Calculated properties

DFT (r2SCAN) run on TaNbBiO7F (Amm2) finished: formation energy = -2.4 eV per atom
vdW-DF-cx run on CaSnS2 (P4/mmm) finished: formation energy = -1.5 eV per atom
DFT (r2SCAN) run on Sn3CGe2 (P-4m2) finished: formation energy = 0.5 eV per atom
r²SCAN+rVV10 run on ScGe2BiS5 (R3m) finished: formation energy = -0.8 eV per atom
DFT (r2SCAN) run on Pb2SnHg2Te5 (R3m) finished: formation energy = -0.3 eV per atom
PET-OMAD-S (machine-learned potential) run on AlTi4Mo5 (P4/mmm) finished: formation energy = 0.0 eV per atom
SevenNet-0 (machine-learned potential) run on Li3MgW2Pd18 (I4mm) finished: formation energy = -0.3 eV per atom
MS2 run on K2S5 (C2/m) (remark: doubtful: it includes the strain energy of another functional's geometry) finished: formation energy = -0.6 eV per atom; vs measured: K2S5 (P212121): formation enthalpy -469 kJ/mol (powder, 298.15 K, National Bureau of Standards selected value from evaluated thermochemical measurements)
DFT (r2SCAN) run on Sr2La2ZnW2O12 (R-3m) finished: formation energy = -3.0 eV per atom
DFT-PBEsol run on Co4RhVS8 (R3m) finished: formation energy = -0.6 eV per atom
r²SCAN+SOC run on Mo2SSeTe2 (P3m1) (remark: doubtful: it includes the strain energy of another functional's geometry) finished: formation energy = -0.5 eV per atom
BLYP run on TiNbCo3Al3 (Pmm2) (remark: doubtful: it includes the strain energy of another functional's geometry) finished: formation energy = -0.2 eV per atom
DFT-PBE run on V5B2C2 (P63/mmc) finished: formation energy = -0.3 eV per atom
hybrid DFT (HSE06) run on Ni7AgCuSn3 (Imm2) finished: formation energy = -0.1 eV per atom
BLYP run on LaRu2Ga (Cmcm) (remark: doubtful: it includes the strain energy of another functional's geometry) finished: formation energy = -0.3 eV per atom
PET-OMat-S (machine-learned potential) run on Ir3Al3Si (R-3m) finished: formation energy = -0.7 eV per atom
DFT-PBEsol run on LaAlTa2O8 (I-4) finished: formation energy = -3.0 eV per atom
DFT-PBEsol run on ZnAt2 (I-42d) finished: formation energy = -0.6 eV per atom
MACE-MPA-0 (machine-learned potential) run on Mn5In (Cmmm) finished: formation energy = 0.1 eV per atom
DFT-PBEsol run on CuAlSe2 (R3m) finished: formation energy = -0.5 eV per atom
DFT-PBEsol run on Ca2CdSbBi (Cmc21) finished: formation energy = -0.7 eV per atom
DFT-PBEsol run on InGaAsSb (Pmmm) finished: formation energy = 0.2 eV per atom
MACE-MPA-0 (machine-learned potential) run on BiAs2Te3 (P-3m1) (remark: doubtful: it includes the strain energy of another functional's geometry) finished: formation energy = -0.1 eV per atom
DFT-PBEsol run on VMo2 (I4/mmm) finished: formation energy = -0.1 eV per atom
DFT (r2SCAN) run on HfZrFe7 (Cm) (remark: doubtful: it includes the strain energy of another functional's geometry) finished: formation energy = -0.1 eV per atom
DFT-PBEsol run on LuNiC2 (P4/nmm) finished: formation energy = -0.3 eV per atom
DFT-PBEsol run on CaOF (C2/m) finished: formation energy = -3.0 eV per atom
DFT-PBEsol run on Au5Mn2Sb (I4/mmm) finished: formation energy = 0.0 eV per atom
SOGGA11 run on Hf3GeN2 (P63/mmc) finished: formation energy = -1.4 eV per atom
hybrid DFT (HSE06) run on SrLa2TiO6 (R-3) finished: formation energy = -3.4 eV per atom
RPA@PBEsol run on VMn2Sn (P4/mmm) (remark: doubtful: it includes the strain energy of another functional's geometry) finished: formation energy = 0.0 eV per atom
TPSS run on AuZn5 (P-62m) (remark: doubtful: it includes the strain energy of another functional's geometry) finished: formation energy = -0.1 eV per atom